Simulation summary

Crystal, Symmetry, System, Method, Remark, Result, measured
Pb₂TiSnO₆, #25, -, HSEsol, -, calculated bandgap energy 3.0 eV, -
In6PAs2Sb3, Pm, -, GGA-PBEsol, without LO-TO splitting, highest Γ-point phonon frequency 291 1/cm, -
Cs₂Pb₂I₃Br₃, #25, -, SevenNet-l3i5 (machine-learned potential), without LO-TO splitting, highest Γ-point phonon frequency 129 1/cm, -
W₂Ta, #164, at the lattice parameters of W₂Mo, GGA-PBE, without LO-TO splitting, highest Γ-point phonon frequency 202 1/cm, -
Sr₂SnZrO₆, #225, -, r²SCAN, -, mean atomic volume 14 Å³ per atom, -
Mg₂CdZn₅Se₈, #160, "(0001) in-plane biaxial strain of -3%, no out-of-plane cell relaxation", CHGNet 0.3.0 (machine-learned potential), -, strain energy Es 15.08 meV atom⁻¹; ⟨σ∥⟩ (tension positive) -3.604 GPa, -
HfZrS₄, #164, +0.8% (0001) biaxial strain, HSEsol, -, calculated bandgap energy 1.5 eV, -
Ge5Si3, P3m1, -, GGA-PBEsol, -, lattice parameter a 3.943 Å; cell length c 12.94 Å; ρ 4.265 g/cc; mean NN distance 2.406 Å; smallest first-neighbour distance of germanium 2.396 Å; longest Ge–X distance (X = first-shell neighbor) 2.473 Å, -
Tl2FBr, P4/mmm, -, SevenNet-0 (machine-learned potential), -, lowest zone-center optical phonon frequency (negative if imaginary) -107.0 1/cm, -
SrCaTi₂O₆, #99, "(001) in-plane biaxial strain of +3.6%, no out-of-plane cell relaxation", GGA-PBEsol, doubtful, reciprocal of the direction-averaged inverse hole effective mass 1.478 mₑ, -
FeMnO₂, #12, -, revPBE, -, largest local magnetic moment (spin contribution) 4.400 Bohr magnetons, -
CoNiSi₄, #166, under uniaxial strain of -1% in the [112̄0] direction, GGA-PBEsol, -, DOS within ~0.4 eV of EF 0.199 states/eV per atom; strain energy Es 0.907 meV atom⁻¹; uniaxial tensile stress (negative in compression) -2.245 GPa, -
InTeI, -, "ultrathin sheet, uniaxial ε = +3% along the shortest lattice translation", r²SCAN+D3(BJ), -, calculated smallest valence-to-conduction band gap at the same k-point 2.186 eV, -
RuNiAl₂, #123, +3% shear deformation between [100] and [001], GGA-PBE, -, mean NN distance 2.532 Å; smallest first-neighbour distance of aluminum 2.529 Å; longest Al–X distance (X = first-shell neighbor) 3.002 Å, -
CdHgS₂, #156, -, GGA-PBEsol, -, lowest zone-center optical phonon frequency (negative if imaginary) 32.76 1/cm, -
Sr₂TiSnO₆, #225, under uniaxial strain of +3% in the [110] direction, GGA-PBE, doubtful, effective mass of electrons 2.12 mₑ, -
Pb₄S₂SeTe, #6, -, rev-vdW-DF2, -, mean atomic volume 30 Å³ per atom, -
Zr2NbO6, Immm, -, SevenNet-l3i5 (machine-learned potential), -, mean atomic volume 11 Å³ per atom, -
Al₃GaN₄, #221, under 3 GPa pressure, LDA (VWN), -, calculated smallest valence-to-conduction band gap at the same k-point 1.940 eV, "Al3GaN4 (alloy, P63mc): band gap = 5.2 eV (film, doped, 295 K, photoluminescence)"
β-Ag2Te, P21/c, +1.5% biaxial strain in the (001) plane, GGA-PBE, -, strain energy Es 2.184 meV atom⁻¹; ⟨σ∥⟩ (tension positive) 0.997 GPa, -
CrPSe₄, -, "ultrathin sheet, biaxial in-plane strain ε = +6%", GGA-PBE, -, calculated bandgap energy 0.3 eV, -
AuInO₃, #15, -, SevenNet-0 (machine-learned potential), without LO-TO splitting, highest Γ-point phonon frequency 538 1/cm, -
TiNbCo₄, #51, -, PET-OMat-S (machine-learned potential), -, Voigt–Reuss–Hill shear modulus 104.7 GPa; Hill-averaged Young's modulus 266.3 GPa; VRH Poisson's ratio 0.272; aggregate compressional wave velocity VP 6.319 km s⁻¹; polycrystalline transverse sound velocity 3.535 km s⁻¹; Debye temperature ΘD from the average sound velocity 505.6 K, -
SnGeSi₂O₈, #35, -1.6% (100) biaxial strain, GGA-PBEsol, -, reciprocal of the direction-averaged inverse hole effective mass 1.338 mₑ; strain energy Es 10.37 meV atom⁻¹; ⟨σ∥⟩ (tension positive) -11.07 GPa, -
CdGeNSb, P3m1, -, GGA-PBE, -, lattice parameter a 3.969 Å; cell length c 6.719 Å; ρ 5.812 g/cc; mean NN distance 2.178 Å, -
rhombohedral Bi, R-3m, +3% shear strain between [1-100] and [0001], LDA, -, mean NN distance 3.038 Å; smallest first-neighbour distance of bismuth 3.038 Å; longest Bi–X distance (X = first-shell neighbor) 3.522 Å, -
InAgF₂Cl₂, #99, -, GGA-PBE, -, calculated bandgap energy 0.0 eV, -
rock-salt KBr, #225, -, TPSS, -, Voigt–Reuss–Hill shear modulus 7.07 GPa; Hill-averaged Young's modulus 17.77 GPa; second-order elastic constant C11 26.88 GPa; second-order elastic constant C12 4.77 GPa; second-order elastic constant C44 5.21 GPa, "shear modulus = 7.9 GPa (rock salt, single crystal, 300 K, Hill average of single-crystal constants, ultrasonic pulse), Young's modulus = 26.9 GPa (cubic, single crystal), C11 = 34.5 GPa (NaCl type, single crystal, 298 K), C12 = 5.8 GPa (adiabatic), C44 = 5.1 GPa (NaCl structure, 298 K, adiabatic)"
α-Si₃N₄, #159, "(112̄0) in-plane biaxial strain of +1%, no out-of-plane cell relaxation", GFN1-xTB (tight binding), -, effective mass of electrons 0.91 mₑ, "Si3N4 (amorphous): electron mass = 0.5 m_e (film, approximate value)"
Hf3Ta3Al6C10, P-3m1, -, SevenNet-l3i5 (machine-learned potential), without LO-TO splitting, highest Γ-point phonon frequency 830 1/cm, -
Hg₄Zn₄S₇Se, #156, under uniaxial strain of -3% in the [0001] direction, r²SCAN+D4, doubtful: it includes the strain energy of another functional's geometry, strain energy Es 2.471 meV atom⁻¹, -
L12 SiNi₃, -, at the lattice parameters of PtNi₃, WC, -, calculated bandgap energy 0.0 eV, "unstrained SiNi3 (Pm-3m): band gap = 0 eV (metallic, no gap)"